Computed values

1. cubic Ta<sub>2</sub>Cd<sub>2</sub>O<sub>7</sub> (Fd-3m, #227): r2SCAN+U volume 13 Å³ per atom [lab value: volume = 12.71 Å³/atom (diffraction)]
2. Mg5InSb4 (Cm): r2SCAN volume 27 Å³ per atom